Crystal  Space group  Case  Method  Remark  Result  lab value
Au3Bi2  P-3m1  -  DFT (PBE)  -  density of states within about 0.2 eV of the Fermi energy 0.479 states/eV per atom  -
ordered WS0.5Se1.5  P-6m2  -2% [11-20] uniaxial strain  GFN1-xTB (tight binding)  -  E_strain 4.505 meV atom⁻¹; uniaxial tensile stress (negative in compression) -4.049 GPa  -
CdO4Sn3  -  ultrathin sheet  LAK  -  mh* (harmonic average over directions) 5.204 mₑ  -
FeRu  Pm-3m  -  DFT-LDA  not the ground state  volume per atom 12.0 Å³/atom  -
Ge3Hf3N8  P-6  -3% biaxial strain in (0001), no Poisson relaxation  HSE06@PBE  -  calculated E_gap 2.67 eV  -
hexagonal diamond Si  P63/mmc  -  r2SCAN meta-GGA  doubtful: it includes the strain energy of another functional's geometry  ΔE (vs. I-43m phase) -95.30 meV atom⁻¹  -
Pb4Pt  P4/nbm  -  PET-OMAD-S (machine-learned potential)  -  volume per atom 26.9 Å³/atom  volume = 26.55 Å³/atom (diffraction)
Ge7Si  Pmm2  +3% biaxial strain in the (100) plane  DFT-LDA  -  calculated E_gap 0.00 eV  -
face-centered cubic Ir  -  -  DFT (PBEsol)  -  volume per atom 14.1 Å³/atom  volume = 14.15 Å³/atom (diffraction)
ordered Hf0.5Zr0.5O2  P-4m2  -  r2SCAN meta-GGA  -  effective mass of electrons 0.84 mₑ  -
CoNi2Sn6  I4/mmm  biaxial ε∥ = -0.8%, (001) plane  DFT-LDA  -  calculated E_gap 0.00 eV  -
anatase (O2Ti)  -  -  DFT-LDA  -  softest optical mode frequency at q = 0 (negative if unstable) 156.5 cm^-1  -
C6Nb5Ta  P-6  biaxial ε∥ = -2%, (0001) plane  SevenNet-0 (machine-learned potential)  -  E_strain 11.62 meV atom⁻¹; average in-plane stress (tensile positive) -7.535 GPa  -
NaCl-type SeSr  -  -  PW91  -  effective mass of electrons 0.40 mₑ  -
Hf2NaO6Sc  I-42m  -  MACE-MPA-0+D3(BJ) (machine-learned potential)  -  softest optical mode frequency at q = 0 (negative if unstable) -239.8 cm^-1  -
cubic NbO3Sr  -  +2.4% biaxial strain in (001), no Poisson relaxation  DFT (PBEsol)  doubtful  E_strain 19.75 meV atom⁻¹  -
AlBSb2  R3m  -  DFT (PBEsol)  -  enthalpy of formation 0.34 eV atom⁻¹  -
ordered Hf0.2Ti0.8N  Immm  under 8 GPa  MACE-MPA-0 (machine-learned potential)  -  volume per atom 9.8 Å³/atom  -
ordered TiSi0.625Ge0.375  P2/m  -  r2SCAN meta-GGA  -  density of states within about 0.4 eV of the Fermi energy 0.512 states/eV per atom  -
NTi  Fm-3m  keeping the TiC lattice  PW91  without LO-TO splitting  highest phonon wavenumber at q = 0 (without LO–TO splitting) 445 cm^-1  -
CrHfZr2  Pmmm  biaxial ε∥ = -2%, (010) plane  MACE-MPA-0 (machine-learned potential)  -  volume per atom 20.3 Å³/atom  -
Si2N2O  Cmc21  +3% uniaxial strain along [010]  DFT-LDA  -  calculated direct band gap 4.690 eV  -
BaO6Ru2Sr  Imm2  -  DFT (PBE)  -  net spin moment 0.35 μ_B/atom  -
AlCu2InO4  P-3m1  -  MACE-MPA-0 (machine-learned potential)  without LO-TO splitting  highest phonon wavenumber at q = 0 (without LO–TO splitting) 711 cm^-1  -